DFT results

## orthorhombic Ti4Ge3O [Cmmm, No. 65]
BLYP results
remark: doubtful: it includes the strain energy of another functional's geometry
E_f: -0.74 eV/atom

## trigonal ErAlSi2 [P-3m1, No. 164]
DFT (PBEsol) results
E_f: -0.50 eV/atom

## C9H6FNO3Te [P-1]
r²SCAN+D3(BJ) results
E_f: -0.18 eV/atom

## La3Cu4Ga4 [I-43m]
WC results
remark: doubtful: it includes the strain energy of another functional's geometry
E_f: -0.38 eV/atom

## rhombohedral Sr2PtAl [R3m, No. 160]
DFT-LDA results
E_f: -0.65 eV/atom

## trigonal Co3SiGe2 [P-3m1, No. 164]
DFT-LDA results
remark: doubtful
E_f: -0.24 eV/atom

## 1T-tungsten diselenide [P-3m1, No. 164]
SCAN results
remark: doubtful: it includes the strain energy of another functional's geometry
E_f: -0.21 eV/atom
experiment: WSe2 (P63/mmc): formation enthalpy -185.3 kJ/mol (298 K)

## orthorhombic CaZnTi4O8 [Amm2, No. 38]
BEEF-vdW results
remark: doubtful: it includes the strain energy of another functional's geometry
E_f: -2.70 eV/atom

## Pd8Si2Bi [C2/m]
vdW-DF3-opt2 results
remark: doubtful: it includes the strain energy of another functional's geometry
E_f: -0.48 eV/atom

## monoclinic C3H5AuClN [P2_1/m, No. 11]
MACE-MPA-0+D3(BJ) (machine-learned potential) results
E_f: -0.21 eV/atom

## cubic LiNbIrIn [F-43m, No. 216]
vdW-DF-C09 results
E_f: -0.39 eV/atom

## hexagonal AlB5N4P2 [P-6m2, No. 187]
rVV10 results
E_f: -0.11 eV/atom

## monoclinic RePt3S8 [C2/m, No. 12]
vdW-DF-C09 results
remark: doubtful: it includes the strain energy of another functional's geometry
E_f: -0.44 eV/atom

## HfSn2PtSe8 [P2/m]
r²SCAN+D3(BJ) results
E_f: -0.68 eV/atom

## Hf3Si4C2Ge5 [R3m]
rSCAN results
remark: doubtful: it includes the strain energy of another functional's geometry
E_f: 0.20 eV/atom

## HfNi4S4 [I-42m]
DFT-LDA results
E_f: -0.67 eV/atom

## Ni6Ga2Al [C2/m]
WC results
remark: doubtful: it includes the strain energy of another functional's geometry
E_f: -0.32 eV/atom

## MnCdS2 [P-4m2]
RPA@r²SCAN results
remark: not the ground state
E_f: -0.86 eV/atom

## HfTiAsSb [P3m1], P3m1 order with 38% unlike pairs
PET-OMAD-S (machine-learned potential) results
E_f: -0.79 eV/atom

## tetragonal SrAgGe3 [I4mm, No. 107]
BEEF-vdW results
E_f: -0.24 eV/atom

## rhombohedral SrAlB2O6 [R-3, No. 148]
RPA@r²SCAN results
remark: doubtful: it includes the strain energy of another functional's geometry
E_f: -2.78 eV/atom

## tetragonal Rb2LiAuH6 [I4/mmm, No. 139]
r2SCAN meta-GGA results
E_f: -0.22 eV/atom

## trigonal SnGe2C [P3m1, No. 156]
r2SCAN meta-GGA results
remark: doubtful: it includes the strain energy of another functional's geometry
E_f: 1.13 eV/atom

## La2AlSi2 [Immm]
HSE06 hybrid DFT results
E_f: -0.72 eV/atom

## monoclinic La3YAu4Ge4 [C2/m, No. 12]
PET-OMat-S (machine-learned potential) results
E_f: -0.87 eV/atom

## tetragonal CaTaNbIr3 [I4/mmm, No. 139]
PET-OMat-S (machine-learned potential) results
E_f: -0.44 eV/atom

## cubic ScNiZnAl [F-43m, No. 216]
MACE-MPA-0 (machine-learned potential) results
E_f: -0.47 eV/atom

## rhombohedral CdIn2SiO6 [R3, No. 146], ordering with R3 symmetry, 62% of pairs unlike
SevenNet-0 (machine-learned potential) results
E_f: -1.71 eV/atom

## monoclinic SnGeTe3 [P2_1/c, No. 14]
rev-vdW-DF2 results
E_f: -0.10 eV/atom

## tetragonal ScPtCo2 [P4/mmm, No. 123]
r2SCAN meta-GGA results
E_f: -0.49 eV/atom

## tetragonal Pb2Zn2SeTe3 [P-4m2, No. 115]
DFT (PBEsol) results
E_f: -0.24 eV/atom

## zinc blende ZnPo
r2SCAN meta-GGA results
E_f: -0.31 eV/atom